PET-OMat-S+D3(BJ) (machine-learned potential) run on In2S3 [No. 166], uniaxial [1-100] strain of +1% finished: volume per atom = 22.2 Å3/atom [experimental value: unstrained In2S3 (R-3c): volume = 21.83 Å³/atom (diffraction)]
r2SCAN meta-GGA run on B2 YZn [Pm-3m] finished: volume per atom = 22.6 Å3/atom [experimental value: volume = 22.90 Å³/atom (diffraction)]
GFN1-xTB (tight binding) run on AlGaInP3 [No. 156], ε_biax = -3% in the (0001) plane finished: volume per atom = 22.3 Å3/atom
PET-OMat-S (machine-learned potential) run on Ca3Ce3Sn2 [Pmmm] finished: volume per atom = 29.8 Å3/atom